DFT results

FeIr2Al4 in P4/mmm
functional: MACE-MPA-0 (machine-learned potential)
formation energy: -0.67 eV per atom

Fe4AlSi3 in P4/mmm, -2.4% (100) biaxial strain
functional: MS-PBEl
energy relative to the unstrained cell: 22.52 meV/atom
mean in-plane stress, positive in tension: -14.71 GPa

Co7Sn in Fm-3m
functional: PBEsol+DMFT
largest lasting moment of a d shell in the paramagnet: 0.874 μB
largest instantaneous moment of a d shell: 1.674 μB
mass enhancement of the quasiparticles: 2.132

ordered Hf1.5Zr0.5InC in P-3m1
functional: r²SCAN
density of states within about 0.4 eV of the Fermi level: 0.275 states/eV per atom

Sn5Se6 in C2/m
functional: MACE-MPA-0 (machine-learned potential)
remark: without LO-TO splitting
highest zone-center phonon frequency: 147 cm⁻¹

W4AgRhAl6 in P-3m1
functional: PET-OMat-S (machine-learned potential)
lowest optical phonon at the zone centre (negative if imaginary): 66.18 cm⁻¹

Sr3Pd7Cu2 in R-3m, 2.5 GPa
functional: PBEsol
theoretical band gap: 0.00 eV

SrAu2Ga2 in Fddd
functional: LAK
remark: doubtful: it includes the strain energy of another functional's geometry
formation energy: -0.47 eV per atom

ordered Ba0.5Sr0.5Zr0.5Ti0.5O3 in F-43m
functional: rigid-ion Morse (force field)
volume: 13.4 Å³ per atom

Ni2AgSn6 in C2/m, +1.5% (001) biaxial strain
functional: vdW-DF-cx
density of states within about 0.2 eV of the Fermi level: 0.476 states/eV per atom

MnRh5Ni2 in I4/mmm
functional: PBEsol
density of states within about 0.2 eV of the Fermi level: 1.394 states/eV per atom
spin polarisation near the Fermi level: 20.35 %
largest spin moment on one atom: 2.615 μB

SnSSe in Pccm
functional: rVV10
energy relative to the Ima2 order with 71% unlike pairs: 1.220 meV/atom

antiperovskite Sr3SnO in Pm-3m
functional: GAM
longitudinal speed of sound in a polycrystal: 4.118 km/s
transverse speed of sound in a polycrystal: 2.567 km/s
elastic Debye temperature: 274.2 K

Mg2Sc2Cu in I4/mmm
functional: PBEsol
remark: without LO-TO splitting
highest zone-center phonon frequency: 262 cm⁻¹

V2Sb in I4/mmm
functional: rSCAN
formation energy: -0.07 eV per atom

Na2UF8 in I4/mmm
functional: PBEsol
volume: 14.9 Å³ per atom

ordered Cd0.25Hg0.25Zn0.5Te0.5Se0.5 in P1, in the unit cell of MgHgZn2Te2Se2
functional: DD-RSH-CAM
theoretical band gap: 1.56 eV

Fe3Cu2 in P-3m1
functional: PBEsol
formation energy: 0.56 eV per atom

lead(II) selenide in I4/mmm
functional: r²SCAN+rVV10
density: 8.179 g/cm³
mean distance to the nearest neighbour: 3.071 Å
lattice constant a: 4.343 Å
lattice constant c: 6.161 Å
mean distance from the Se site to its first shell of neighbours: 3.071 Å
measured: PbSe (clausthalite, cubic, Fm-3m): density 8.1 g/cm³ (single crystal)

BaRhTeO6 in P312
functional: optPBE-vdW
net magnetic moment: 0.11 μB per atom

KPrO2 in R-3m
functional: PBEsol
density of states within about 0.2 eV of the Fermi level: 1.419 states/eV per atom
mean Fermi velocity: 0.617 10⁵ m/s
spin polarisation near the Fermi level: 100 %
largest spin moment on one atom: 1.875 μB

ordered Cd0.25Hg0.25Zn0.5Te in Pm, -1.2% (001) biaxial strain
functional: PBEsol
hole mass (harmonic mean over directions): 0.116 m_e
energy relative to the unstrained cell: 2.278 meV/atom
mean in-plane stress, positive in tension: -0.931 GPa

Cu2ZnSnS4 in Ama2
functional: PET-MAD-S 1.6 (machine-learned potential)
volume: 20.0 Å³ per atom
measured: Cu2ZnSnS4 (I-4): volume 20.02 Å³/atom (293 K, diffraction)

K2Li2HfS4 in C2/m, +1.12% shear deformation between [010] and [001]
functional: DD-RSH-CAM
theoretical band gap: 3.21 eV

Nb8Ru in I4/mmm, +1% axial strain in the [100] direction
functional: GFN1-xTB (tight binding)
energy relative to the unstrained cell: 0.768 meV/atom
uniaxial stress, positive in tension: 0.957 GPa

FePbGe in Ima2
functional: MS-PBEl
theoretical band gap: 0.00 eV

Na4Ta3NbO12 in Im-3m
functional: SevenNet-0 (machine-learned potential)
remark: without LO-TO splitting
highest zone-center phonon frequency: 907 cm⁻¹

ordered Ba0.25Ca0.75Se in Cmmm, in the unit cell of BaCa3S4
functional: PBEsol
elastic Debye temperature: 315.5 K

MgAg2SiSSe3 in Cm
functional: r²SCAN
hole mass (harmonic mean over directions): 0.824 m_e

TiCoPtAl in Pmma
functional: HSE06
theoretical band gap: 0.00 eV

OsB2 in Pmmn, on the lattice of FeB2
functional: r²SCAN
mean distance to the nearest neighbour: 1.841 Å
mean distance from the Os site to its 8 nearest neighbours: 2.081 Å

ZrMo6P4 in P-6m2, in the unit cell of ZrFe6P4
functional: r²SCAN
mean distance to the nearest neighbour: 2.250 Å
mean distance from the Mo site to its first shell of neighbours: 2.493 Å